First-principles data

Compound	Space group	System	Functional	Remark	Result	expt.
Se$_3$TeZn$_4$	P$\bar{4}$3m	-	r²SCAN	-	calculated band gap 1.58 eV	-
FeTaTe$_3$	P2$_1$/m	-	rev-vdW-DF2	doubtful: it includes the strain energy of another functional's geometry	heat of formation -0.23 eV/atom	-
TiAl3-type InPd$_3$	-	at p = 7.5 GPa	HSE	-	minimum optical phonon frequency ω$_{min}$ at the Γ point (imaginary modes negative) 148.4 cm-1	-
chalcopyrite zinc germanium arsenide	I$\bar{4}$2d	under uniaxial strain of -3% in the [100] direction	SevenNet-0 (machine-learned potential)	-	mean atomic volume 23.4 Å³/atom	unstrained ZnGeAs2 (I-42d): volume 22.40 Å³/atom (diffraction)
bismuth sulfoiodide	C2/m	-	HSE06+D3(BJ)	without LO-TO splitting	top zone-centre optical mode 294 cm-1	BiSI (orthorhombic paraelectric, Pnma): highest zone-centre phonon 285 cm⁻¹ (film, Raman)
Mg3Se2Te	Imm2	-	HLE16	-	calculated minimum direct energy gap 3.268 eV	-
Ni$_5$Sn	R32	-	GGA-PBEsol	-	bulk modulus K 202 GPa	-
AlMoNiW	F$\bar{4}$3m	-	PET-OMat-S (machine-learned potential)	-	G$_{Hill}$ 60.11 GPa; VRH-averaged elastic modulus E 164.0 GPa; C11 243.0 GPa; C12 181.0 GPa; C44 93.50 GPa; VRH Poisson's ratio 0.364	-
BiF$_6$Ga	R$\bar{3}$	ε$_{biax}$ = -0.5% in the (11$\bar{2}$0) plane	HSE	-	calculated band gap 6.25 eV	-
AlInN$_4$Y$_2$	I$\bar{4}$	-	WC	doubtful	directional harmonic mean hole mass ⟨1/m$_h$*⟩⁻¹ 1.989 m_0	-
Al$_3$GaPSb$_3$	R3m	-	r²SCAN	-	calculated band gap 0.00 eV	-
AuCl$_2$INaRb$_3$	Pm	-	TASK	-	calculated band gap 5.22 eV	-
cesium sodium iron chloride double perovskite	-	+0.75% shear deformation between [001] and [110]	HSE	-	minimum optical phonon frequency ω$_{min}$ at the Γ point (imaginary modes negative) 47.19 cm-1	-
B$_2$O$_6$SrY	R$\bar{3}$	-	WC	-	mean atomic volume 13.2 Å³/atom	-
Pt$_4$S$_5$Se$_3$	Pm	-	r2SCAN+D3(BJ)	-	mean atomic volume 20.1 Å³/atom	-
Cr$_2$NTa	Cmmm	-	PBEsol+DMFT	-	long-time d-shell moment in the paramagnet (maximum over sites) 0.368 μB; max. d-shell μ$_{inst}$ 2.038 μB; quasi-particle mass in units of the bare band mass 1.370	-
Br$_3$ClS$_4$TiZr	P1	-	LDA	doubtful: it includes the strain energy of another functional's geometry	heat of formation -1.39 eV/atom	-
Al$_2$GaZr	I4/mmm	at p = 20 GPa	r²SCAN	-	density of electronic states g(E) within roughly 0.2 eV on either side of the Fermi level 0.270 states/eV per atom; mean Fermi speed 7.322 10⁵ m/s	-
ferroelectric LiNbO3	R3c	-	r²SCAN	-	minimum optical phonon frequency ω$_{min}$ at the Γ point (imaginary modes negative) 156.0 cm-1; average high-frequency dielectric constant 4.902; zero-frequency electronic refractive index (directional average) 2.214; refractive index difference n$_e$ − n$_o$ -0.057	electronic permittivity 4.5 (single crystal, at 1060 nm, square of refractive index at 1.06 um), refractive index 2.286 (single crystal, n0), size of the birefringence 0.09 (single crystal, at 589 nm)
VBiO5	C2/c	+1.5% biaxial strain in the (001) plane, other dimensions held	GGA-PBEsol	doubtful	average high-frequency dielectric constant 5.118; zero-frequency electronic refractive index (directional average) 2.262	-
Ag$_2$AlCu$_2$InZr$_2$	P$\bar{4}$m2	-	r2SCAN+SOC	-	heat of formation -0.21 eV/atom	-
AlN$_3$PSb$_3$	P3m1	-	r²SCAN	-	density of electronic states g(E) within roughly 0.2 eV on either side of the Fermi level 0.139 states/eV per atom	-
V2WB6	R-3m	-	HSE	-	bulk modulus K 328 GPa	-
Sr2Zn2In2CdGa3	C2	-	OFR2	-	mean atomic volume 22.4 Å³/atom	-
FeGeRhRu	F$\bar{4}$3m	-	RPA@PBEsol	doubtful: it includes the strain energy of another functional's geometry	heat of formation -0.33 eV/atom	-
NaAg4Cl5	I4/mmm	-	LDA	-	calculated band gap 0.85 eV	-
N$_2$Ni$_3$Si$_4$Sr$_2$Zn	C222	-	HSE	-	density of electronic states g(E) within roughly 0.4 eV on either side of the Fermi level 0.273 states/eV per atom; Γ-point frequency of the computational cell's topmost phonon branch 971.9 cm-1; formation energy referenced to the I4/mmm phases of SrNi$_2$Si$_2$N and SrZn$_2$Si$_2$N 4.636 meV atom⁻¹	-
BaMgPd$_2$	R$\bar{3}$m	-	MACE-MPA-0 (machine-learned potential)	-	G$_{Hill}$ 20.15 GPa; VRH-averaged elastic modulus E 52.02 GPa; C11 78.07 GPa; C12 32.48 GPa; C13 23.20 GPa; C33 63.03 GPa	-
Ti2TaMoNb2C6	C2	-1.5% biaxial strain in the (001) plane	r²SCAN	-	unit-cell parameter a 5.314 angstrom; length of lattice vector b 9.213 angstrom; c 5.433 angstrom; crystallographic density D$_x$ 8.327 g/cc; mean nearest-neighbour distance 2.169 angstrom; minimum first-shell distance around Ti 2.156 angstrom	-
AlCdInTe$_4$	I$\bar{4}$	-	HSE	-	mean atomic volume 35.0 Å³/atom	-
Al$_4$As$_2$PSb	I$\bar{4}$	-	GFN1-xTB (tight binding)	without LO-TO splitting	top zone-centre optical mode 401 cm-1	-
LaAgOS	P4/nmm	-	LDA	-	mean atomic volume 17.4 Å³/atom	volume 18.74 Å³/atom (diffraction)